crystal & space group & system & method & remark & result & observed \\
\hline
barium gold iron fluoride BaAuFeF6 & C2 & - & evGW0@r2SCAN & - & calculated band gap 4.60 eV & - \\
HgGa2Po4 & I-4 & Si substituting for Ga (site 1 of 2), 1 in 10 & r2SCAN & - & lattice constant a 6.417 Å; lattice constant c 12.16 Å; mean distance from the doped site to its 4 nearest neighbours 2.689 Å; change in volume per atom 0.552 % & - \\
intermetallic Sc2Pd2Sn & P4/mbm & - & MS1 & - & density of states within about 0.2 eV of the Fermi level 0.505 states/eV per atom & - \\
Hf4GeC2Bi & P-6m2 & (11-20) surface, 8.3 Å thin film & PBEsol & - & density of states within about 0.2 eV of the Fermi level 0.484 states/eV per atom & - \\
lanthanum gallium selenide La5GaSe4 & I4/m & S_Se, 1 of 12 replaced & r2SCAN & - & lattice constant a 9.733 Å; lattice constant c 6.125 Å; mean distance from the doped site to its 6 nearest neighbours 3.020 Å; change in volume per atom -0.690 % & - \\
Ca2In8Sn & Cmmm & Hf substituting for Ca, 1 in 6 & PBEsol & - & substitution energy 1.12 eV & - \\
cadmium mercury sulfide Cd2HgS3 & Cmc21 & (010) surface, 10.8 Å thin film & Stillinger-Weber (force field) & - & surface energy 0.72 J/m² & - \\
intermetallic PtNi3 & R-3m & (10-10) surface, 5.3 Å thin film & r2SCAN & - & surface energy 2.09 J/m² & - \\
GaSBr & Pmn21 & - & rVV10 & without LO-TO splitting & highest zone-center phonon 328 cm⁻¹ & - \\
CsAgF3 & I4/mcm & - & PBEsol & - & volume 17.2 Å³ per atom & volume = 17.94 Å³/atom (diffraction) \\
Sr2HFCl2 & P-4m2 & Br_Cl, 1 of 16 replaced & HSE06 & - & calculated widest gap near the Fermi level 5.561 eV; calculated gap between filled and empty levels 5.561 eV & - \\
LaRhSiN & P4/nmm & neutral Si_Rh, calculated in a cell of 32 atoms & r2SCAN+D3(BJ)-ATM & - & density of states within about 0.4 eV of the Fermi level 0.332 states/eV per atom & - \\